Simulation summary

Within r2SCAN shifted to the HSE06 gap, Cs4Mo5O15(P2O7) in C2221 is found to have a refractive index in the long-wavelength limit of 1.81, an electronic part of the relative permittivity (ε_el) of 3.27, a refractive index at a wavelength of 589 nm of 1.85, a Δn (long-wavelength limit) of 0.062, an optical birefringence at 589 nm of 0.063 and an Abbe number (ν_d) of 28. K2AtBr5 in P-1 was studied in r2SCAN+rVV10 shifted to the HSE06 gap, where its refractive index in the long-wavelength limit equals 2.14, its electronic part of the relative permittivity (ε_el) equals 4.56, its refractive index at a wavelength of 589 nm equals 2.55, its Δn (long-wavelength limit) equals 0.931, its optical birefringence at 589 nm equals 1.748 and its absorption threshold for vertical transitions at α = 1 μm⁻¹ equals 2.48 eV. TlCdCl2F in P21/m was studied in r2SCAN+rVV10 shifted to the HSE06 gap, where its refractive index in the long-wavelength limit equals 1.88, its electronic part of the relative permittivity (ε_el) equals 3.54, its refractive index at a wavelength of 589 nm equals 1.92, its Δn (long-wavelength limit) equals 0.051, its optical birefringence at 589 nm equals 0.057 and its Abbe number (ν_d) equals 29. Within r2SCAN shifted to the HSE06 gap + spin-orbit coupling, BiGaIr2S6 in P21/m is found to have a refractive index in the long-wavelength limit of 3.25, an electronic part of the relative permittivity (ε_el) of 10.6, a refractive index at a wavelength of 589 nm of 3.86, a Δn (long-wavelength limit) of 0.334, an optical birefringence at 589 nm of 0.360 and an absorption threshold for vertical transitions at α = 1 μm⁻¹ of 1.69 eV. Rb2NaNbOF5 in I4mm was studied in r2SCAN shifted to the HSE06 gap, where its refractive index in the long-wavelength limit equals 1.54, its electronic part of the relative permittivity (ε_el) equals 2.36, its refractive index at a wavelength of 589 nm equals 1.55, its Δn (long-wavelength limit) equals 0.106, its optical birefringence at 589 nm equals 0.113 and its Abbe number (ν_d) equals 65. Within r2SCAN+rVV10 shifted to the HSE06 gap, Li2SnBr4 in C2/m is found to have a refractive index in the long-wavelength limit of 2.07, an electronic part of the relative permittivity (ε_el) of 4.29, a refractive index at a wavelength of 589 nm of 2.18, a Δn (long-wavelength limit) of 0.092, an optical birefringence at 589 nm of 0.111 and an Abbe number (ν_d) of 13. ferroelectric (NH4)2SO4 was studied in r2SCAN+rVV10 shifted to the HSE06 gap, where its refractive index in the long-wavelength limit equals 1.54, its electronic part of the relative permittivity (ε_el) equals 2.39, its refractive index at a wavelength of 589 nm equals 1.55, its Δn (long-wavelength limit) equals 0.006, its optical birefringence at 589 nm equals 0.006 and its Abbe number (ν_d) equals 85. In experiments on (NH4)2SO4 (mascagnite, Pnma), the refractive index is 1.523 (at 589 nm, anisotropic crystal). InTaF6 in P1 was studied in r2SCAN shifted to the HSE06 gap, where its refractive index in the long-wavelength limit equals 1.68, its electronic part of the relative permittivity (ε_el) equals 2.82, its refractive index at a wavelength of 589 nm equals 1.71, its Δn (long-wavelength limit) equals 0.027, its optical birefringence at 589 nm equals 0.031 and its Abbe number (ν_d) equals 30. CsRbAuCl in R3m was studied in r2SCAN+rVV10 shifted to the HSE06 gap, where its refractive index in the long-wavelength limit equals 1.87, its electronic part of the relative permittivity (ε_el) equals 3.49, its refractive index at a wavelength of 589 nm equals 1.96, its Δn (long-wavelength limit) equals 0.017, its optical birefringence at 589 nm equals 0.040 and its Abbe number (ν_d) equals 11. Within r2SCAN+rVV10 shifted to the HSE06 gap, C24H24BN in I-42m is found to have a refractive index in the long-wavelength limit of 1.75, an electronic part of the relative permittivity (ε_el) of 3.06, a refractive index at a wavelength of 589 nm of 1.80, a Δn (long-wavelength limit) of 0.079, an optical birefringence at 589 nm of 0.090 and an Abbe number (ν_d) of 23. KBi in P21/c was studied in r2SCAN shifted to the HSE06 gap + spin-orbit coupling, where its refractive index in the long-wavelength limit equals 3.58, its electronic part of the relative permittivity (ε_el) equals 12.8, its refractive index at a wavelength of 589 nm equals 2.65, its Δn (long-wavelength limit) equals 0.927, its optical birefringence at 589 nm equals 0.946 and its absorption threshold for vertical transitions at α = 1 μm⁻¹ equals 0.67 eV. Mn5V(PO4)6 in P1 was studied in r2SCAN+U shifted to the HSE06 gap, where its refractive index in the long-wavelength limit equals 1.95, its electronic part of the relative permittivity (ε_el) equals 3.79, its refractive index at a wavelength of 589 nm equals 2.17, its Δn (long-wavelength limit) equals 0.074, its optical birefringence at 589 nm equals 0.240 and its absorption threshold for vertical transitions at α = 1 μm⁻¹ equals 2.32 eV. Ba5Co5O13F in Cc was studied in r2SCAN+U shifted to the HSE06 gap, where its refractive index in the long-wavelength limit equals 2.25, its electronic part of the relative permittivity (ε_el) equals 5.08, its refractive index at a wavelength of 589 nm equals 2.48, its Δn (long-wavelength limit) equals 0.106, its optical birefringence at 589 nm equals 0.161 and its absorption threshold for vertical transitions at α = 1 μm⁻¹ equals 2.30 eV. C14H8Cl2N2O2 in P21/c was studied in r2SCAN+rVV10 shifted to the HSE06 gap, where its refractive index in the long-wavelength limit equals 1.90, its electronic part of the relative permittivity (ε_el) equals 3.61, its refractive index at a wavelength of 589 nm equals 1.99, its Δn (long-wavelength limit) equals 0.481, its optical birefringence at 589 nm equals 0.589 and its Abbe number (ν_d) equals 12. Within r2SCAN+U shifted to the HSE06 gap, Na2VF5 in C2/c is found to have a refractive index in the long-wavelength limit of 1.42, an electronic part of the relative permittivity (ε_el) of 2.01, a refractive index at a wavelength of 589 nm of 1.43, a Δn (long-wavelength limit) of 0.044, an optical birefringence at 589 nm of 0.046 and an Abbe number (ν_d) of 69. Within r2SCAN+U shifted to the HSE06 gap, CuMgCoF6 in C2/c is found to have a refractive index in the long-wavelength limit of 1.50, an electronic part of the relative permittivity (ε_el) of 2.26, a refractive index at a wavelength of 589 nm of 1.52, a Δn (long-wavelength limit) of 0.023, an optical birefringence at 589 nm of 0.023 and an Abbe number (ν_d) of 43. C10H9NO3 in P-1 was studied in r2SCAN+rVV10 shifted to the HSE06 gap, where its refractive index in the long-wavelength limit equals 1.74, its electronic part of the relative permittivity (ε_el) equals 3.04, its refractive index at a wavelength of 589 nm equals 1.78, its Δn (long-wavelength limit) equals 0.322, its optical birefringence at 589 nm equals 0.358 and its Abbe number (ν_d) equals 26. defect stannite ZnIn2Se4 in I-42m was studied in r2SCAN+rVV10 shifted to the HSE06 gap, where its refractive index in the long-wavelength limit equals 2.60, its electronic part of the relative permittivity (ε_el) equals 6.75, its refractive index at a wavelength of 589 nm equals 2.91, its Δn (long-wavelength limit) equals 0.045, its optical birefringence at 589 nm equals 0.142 and its absorption threshold for vertical transitions at α = 1 μm⁻¹ equals 1.85 eV. Experiment gives ZnIn2Se4 (I-4) an electronic permittivity of 6.84 (film, nanostructure, transmittance and reflectance). Within r2SCAN shifted to the HSE06 gap, PdInF6 in P-1 is found to have a refractive index in the long-wavelength limit of 1.70, an electronic part of the relative permittivity (ε_el) of 2.88, a refractive index at a wavelength of 589 nm of 1.75, a Δn (long-wavelength limit) of 0.083, an optical birefringence at 589 nm of 0.095 and an absorption threshold for vertical transitions at α = 1 μm⁻¹ of 3.18 eV. Within r2SCAN+rVV10 shifted to the HSE06 gap, C10H10AgClN4O4S in P21212 is found to have a refractive index in the long-wavelength limit of 1.78, an electronic part of the relative permittivity (ε_el) of 3.18, a refractive index at a wavelength of 589 nm of 1.82, a Δn (long-wavelength limit) of 0.083, an optical birefringence at 589 nm of 0.087 and an Abbe number (ν_d) of 25. RbPbIO6 in P6322 was studied in r2SCAN shifted to the HSE06 gap, where its refractive index in the long-wavelength limit equals 1.81, its electronic part of the relative permittivity (ε_el) equals 3.29, its refractive index at a wavelength of 589 nm equals 1.86, its Δn (long-wavelength limit) equals 0.106, its optical birefringence at 589 nm equals 0.122 and its Abbe number (ν_d) equals 21. LaY3O6 in Ia-3 was studied in r2SCAN shifted to the HSE06 gap, where its refractive index in the long-wavelength limit equals 1.91, its electronic part of the relative permittivity (ε_el) equals 3.65, its refractive index at a wavelength of 589 nm equals 1.94, its Abbe number (ν_d) equals 41, its absorption threshold for vertical transitions at α = 1 μm⁻¹ equals 5.59 eV and its computed blueshift of the absorption onset from the bandgap equals 0.11 eV. Within r2SCAN+rVV10 shifted to the HSE06 gap, GeAs4Se8 in F-43m is found to have a refractive index in the long-wavelength limit of 3.80, an electronic part of the relative permittivity (ε_el) of 14.4, a refractive index at a wavelength of 589 nm of 4.61, an absorption threshold for vertical transitions at α = 1 μm⁻¹ of 1.50 eV, a computed blueshift of the absorption onset from the bandgap of 0.61 eV and an absorption threshold for vertical transitions at α = 10 μm⁻¹ of 1.75 eV. Within r2SCAN shifted to the HSE06 gap + spin-orbit coupling, Y3Ag3HfTe8 in R-3m is found to have a refractive index in the long-wavelength limit of 3.13, an electronic part of the relative permittivity (ε_el) of 9.81, a refractive index at a wavelength of 589 nm of 4.20, a Δn (long-wavelength limit) of 0.150, an optical birefringence at 589 nm of 0.338 and an absorption threshold for vertical transitions at α = 1 μm⁻¹ of 1.37 eV. NH4Y(SO4)2·H2O in P21/c was studied in r2SCAN shifted to the HSE06 gap, where its refractive index in the long-wavelength limit equals 1.60, its electronic part of the relative permittivity (ε_el) equals 2.56, its refractive index at a wavelength of 589 nm equals 1.61, its Δn (long-wavelength limit) equals 0.024, its optical birefringence at 589 nm equals 0.026 and its Abbe number (ν_d) equals 76. MgSe2O5 in Pbcn was studied in r2SCAN shifted to the HSE06 gap, where its refractive index in the long-wavelength limit equals 1.90, its electronic part of the relative permittivity (ε_el) equals 3.61, its refractive index at a wavelength of 589 nm equals 1.94, its Δn (long-wavelength limit) equals 0.078, its optical birefringence at 589 nm equals 0.078 and its Abbe number (ν_d) equals 30. Within r2SCAN+rVV10 shifted to the HSE06 gap, C12H16Cd5Cl2N28O2 in P-1 is found to have a refractive index in the long-wavelength limit of 1.75, an electronic part of the relative permittivity (ε_el) of 3.05, a refractive index at a wavelength of 589 nm of 1.78, a Δn (long-wavelength limit) of 0.236, an optical birefringence at 589 nm of 0.260 and an Abbe number (ν_d) of 34. Within r2SCAN+rVV10 shifted to the HSE06 gap, K2ThI2Br4 in I4/mmm is found to have a refractive index in the long-wavelength limit of 1.85, an electronic part of the relative permittivity (ε_el) of 3.44, a refractive index at a wavelength of 589 nm of 1.91, a Δn (long-wavelength limit) of 0.032, an optical birefringence at 589 nm of 0.041 and an Abbe number (ν_d) of 23. K2NiCl3F in Immm was studied in r2SCAN+U shifted to the HSE06 gap, where its refractive index in the long-wavelength limit equals 1.66, its electronic part of the relative permittivity (ε_el) equals 2.74, its refractive index at a wavelength of 589 nm equals 1.68, its Δn (long-wavelength limit) equals 0.085, its optical birefringence at 589 nm equals 0.097 and its Abbe number (ν_d) equals 39. EuHCl in P4/nmm was studied in r2SCAN shifted to the HSE06 gap, where its refractive index in the long-wavelength limit equals 2.02, its electronic part of the relative permittivity (ε_el) equals 4.09, its refractive index at a wavelength of 589 nm equals 2.16, its Δn (long-wavelength limit) equals 0.053, its optical birefringence at 589 nm equals 0.115 and its absorption threshold for vertical transitions at α = 1 μm⁻¹ equals 2.35 eV. Within r2SCAN+U shifted to the HSE06 gap, K3Fe2(PO4)3 in C2/c is found to have a refractive index in the long-wavelength limit of 1.67, an electronic part of the relative permittivity (ε_el) of 2.79, a refractive index at a wavelength of 589 nm of 1.71, a Δn (long-wavelength limit) of 0.040, an optical birefringence at 589 nm of 0.047 and an Abbe number (ν_d) of 24. Within r2SCAN+rVV10 shifted to the HSE06 gap, Ba4Se3S in Pmmm is found to have a refractive index in the long-wavelength limit of 2.17, an electronic part of the relative permittivity (ε_el) of 4.71, a refractive index at a wavelength of 589 nm of 2.29, a Δn (long-wavelength limit) of 0.001, an optical birefringence at 589 nm of 0.001 and an Abbe number (ν_d) of 11.